Simulation summary

cubic SrTiO3 [Pm-3m]
functional: DFT (PBE)
atomic volume: 12.3 Å³ per atom
experimental value: volume 11.91 Å³/atom (diffraction)

TaNb5C6 [P-62m]
functional: DFT-LDA
remark: doubtful: it includes the strain energy of another functional's geometry
formation enthalpy: -0.53 eV per atom

ordered In0.25Ga0.25Al0.5N [I-4], 3 + 3 superlattice
functional: DFT (PBE)
computed energy band gap: 1.83 eV

dicesium selenide [Fm-3m]
functional: DFT (PBEsol)
computed energy band gap: 1.84 eV

H2CaCdO2Cl2 [P3m1], 1 + 1 superlattice
functional: DFT (r2SCAN)
formation enthalpy: -1.81 eV per atom

MnCoPtNi [P4mm]
functional: DFT (PBEsol)
formation enthalpy: -0.02 eV per atom

Ga2AlInSb4 [Pmm2], 1 + 1 superlattice
functional: DFT (PBE)
remark: doubtful
elastic Debye temperature θ_D: 218.4 K

CoPt2Ni2 [R3m]
functional: DFT (PBE)
electronic DOS in a window of about ±0.4 eV centered on the Fermi energy: 1.244 states/eV per atom
spin polarization near the Fermi level: -60.38 %
maximum local spin moment: 1.918 Bohr magnetons

Hf2GeSiO8 [I-4]
functional: MACE-MPA-0 (machine-learned potential)
second-order elastic constant C44: 76.56 GPa
polycrystalline Poisson's ratio ν (Hill average): 0.311
speed of sound (longitudinal, polycrystalline): 6.669 km s⁻¹
transverse sound velocity v_t of the polycrystalline aggregate: 3.494 km s⁻¹
elastic Debye temperature θ_D: 535.5 K

CoCuAs2P2 [P1], 4 + 4 superlattice
functional: DFT (PBEsol)
electronic DOS in a window of about ±0.4 eV centered on the Fermi energy: 0.291 states/eV per atom

ordered Hf0.5Ti0.5Ta0.5Nb0.5N2 [P2], 2 + 2 superlattice
functional: DFT (PBE)
formation enthalpy: -1.46 eV per atom

ordered Ta0.5Nb0.5As0.5P0.5 [Imm2], 3 + 3 superlattice
functional: DFT (PBEsol)
formation enthalpy: -0.86 eV per atom

Ta2PSbS2 [Cm]
functional: PET-OMAD-S (machine-learned potential)
formation enthalpy: -0.72 eV per atom

PtAu [Cmme], 4 + 4 superlattice
functional: MACE-MPA-0 (machine-learned potential)
atomic volume: 17.0 Å³ per atom

B2PSb [R3m]
functional: PET-OMAD-S (machine-learned potential)
formation enthalpy: 0.10 eV per atom

ScSbSe2Te, two-dimensional crystal
functional: PBE+D3(BJ)
remark: doubtful
electron affinity (EA): 3.98 eV